1. Sr2PbSnO6 (Fm-3m): PBEsol volume 14.2 Å^3/atom
2. Hf<sub>5</sub>N<sub>8</sub>Si (I-4): LDA hole effective mass (harmonic mean over directions) 1.446 m_0
3. O<sub>5</sub>SnW (Pmc2<sub>1</sub>), +2% strain along the [001] axis, no transverse cell relaxation: r2SCAN+SOC average electron effective mass 1.23 m_0
4. B<sub>2</sub>CoMnNi<sub>2</sub> (Fmm2): PET-OMat-S (machine-learned potential) volume 8.8 Å^3/atom
5. Cs<sub>4</sub>F<sub>12</sub>MnNi<sub>3</sub> (R-3m): HSE03 largest on-site spin moment 4.656 μB
6. AlIn<sub>3</sub>N<sub>6</sub>Sc<sub>2</sub> (Amm2): PBEsol (remark: doubtful) hole effective mass (harmonic mean over directions) 1.558 m_0
7. zinc-blende InP (F-43m): B3LYP computed smallest valence-to-conduction band gap at the same k-point 1.470 eV [experiment: band gap = 1.3 eV (300 K)]
8. Ge<sub>3</sub>Ni<sub>2</sub>Pt<sub>2</sub>Si (Pm): MACE-MPA-0 (machine-learned potential) volume 14.9 Å^3/atom
9. SSe<sub>2</sub>TeZr<sub>2</sub>, 2D slab, +1% equibiaxial in-plane strain: PBE work function Φ 5.05 eV
10. InLiSe (P4/mmm): WC volume 24.7 Å^3/atom
11. Co<sub>3</sub>Fe<sub>4</sub>Pt (Im-3m): PET-OMat-S (machine-learned potential) compression modulus 162 GPa
12. O<sub>6</sub>Pb<sub>2</sub>TaTi (P4/mmm): MACE-MPA-0 (machine-learned potential) (remark: without LO-TO splitting) top zone-centre optical mode 541 cm⁻¹
13. C<sub>5</sub>GeSi<sub>4</sub>Sn<sub>2</sub> (Pm), uniaxial [100] strain of +1.2%: r²SCAN computed electronic band gap 0.00 eV
14. AsB<sub>2</sub>Ga<sub>2</sub>N<sub>3</sub> (Pmm2): GLLB-SC (remark: doubtful) hole effective mass (harmonic mean over directions) 0.397 m_0
15. CaFe<sub>4</sub>MgO<sub>8</sub> (Pmn2<sub>1</sub>): r²SCAN largest on-site spin moment 4.080 μB
16. HgTe<sub>4</sub>Zn<sub>3</sub> (P3m1): PBE Voigt–Reuss–Hill shear modulus 18.46 GPa, E<sub>VRH</sub> 48.02 GPa, elastic stiffness constant C<sub>11</sub> 65.23 GPa, elastic stiffness constant C<sub>12</sub> 29.25 GPa, elastic stiffness constant C<sub>13</sub> 22.59 GPa
17. Ga<sub>4</sub>Ni (I4/mmm): PBEsol (remark: without LO-TO splitting) top zone-centre optical mode 246 cm⁻¹
18. corundum-type titanium(III) oxide (R-3c), uniaxial [11-20] strain of +1%: PBE elastic strain energy 0.664 meV/atom, axial stress under uniaxial loading (tensile positive) 2.324 GPa
19. Co<sub>3</sub>HfP<sub>2</sub> (P6/mmm): PBE volume 12.3 Å^3/atom
20. AlCdInO<sub>4</sub> (Imma), (001)-plane biaxial strain: +1.5%: HSE06@PBE computed smallest valence-to-conduction band gap at the same k-point 2.753 eV
21. anatase-type zirconia, uniaxial [001] strain of -1.5%: PBEsol lattice parameter a 4.020 angstrom, cell length c 10.50 angstrom, D<sub>calc</sub> 4.822 g/cc, avg. NN distance r<sub>NN</sub> 2.070 angstrom, shortest Zr nearest-neighbour distance 2.070 angstrom, longest Zr–X distance (X = first-shell neighbor) 2.133 angstrom [experiment: unstrained ZrO2 (monoclinic, P21/c): density = 5.7 g/cm³]
22. 2H-TaS2 (P63/mmc): PBE+D3(BJ) (remark: without LO-TO splitting) top zone-centre optical mode 398 cm⁻¹ [experiment: highest zone-centre phonon = 400 cm⁻¹ (2H, Raman spectroscopy)]
23. Ag<sub>2</sub>AlGaS<sub>4</sub> (I-4), +2.4% biaxial (001) strain at constant perpendicular cell length: PBEsol lowest q = 0 optical phonon frequency ν<sub>opt</sub> (minus sign if imaginary) 40.64 cm⁻¹
24. AsIn<sub>4</sub>Sb<sub>3</sub> (R3m), fixed Ga<sub>4</sub>AsSb<sub>3</sub> cell: PBEsol avg. NN distance r<sub>NN</sub> 2.583 angstrom, average nearest-neighbor distance at the 4-coordinate In site 2.604 angstrom
25. Ba<sub>2</sub>O<sub>6</sub>SbTa (P4/mmm): LDA (remark: doubtful: it includes the strain energy of another functional's geometry) formation energy -2.77 eV/atom
26. S<sub>8</sub>TaW<sub>3</sub> (Pmm2): r2SCAN+D3(BJ) density of states within about 0.4 eV of the Fermi energy 0.201 states/eV per atom
27. Fe<sub>3</sub>LaPb<sub>2</sub> (P6/mmm), pressurized to 3 GPa: PBEsol density of states within about 0.2 eV of the Fermi energy 0.988 states/eV per atom, spin polarisation near the Fermi level -17.26 %, largest on-site spin moment 2.283 μB
28. HfO<sub>6</sub>Pb<sub>2</sub>Ti (I4mm), pressurized to 7.5 GPa: CHGNet 0.3.0 (machine-learned potential) volume 13.0 Å^3/atom
29. Ba2FeNbO6 (P4/mmm), P4/mmm order with 33% unlike pairs: PBEsol (remark: not the ground state) net magnetization 0.39 μ_B/atom
30. AlGaNP (P3m1), uniaxial [0001] strain of +1%: PET-OMat-S (machine-learned potential) lowest q = 0 optical phonon frequency ν<sub>opt</sub> (minus sign if imaginary) 125.9 cm⁻¹
31. Li3Co3VO8 (C2/m): PBE+U largest on-site spin moment 0.980 μB
32. TiOF (R-3m), -1% biaxial strain in the (0001) plane: PBEsol lattice strain Δd/d<sub>0</sub> of the (0001) planes 1.669 %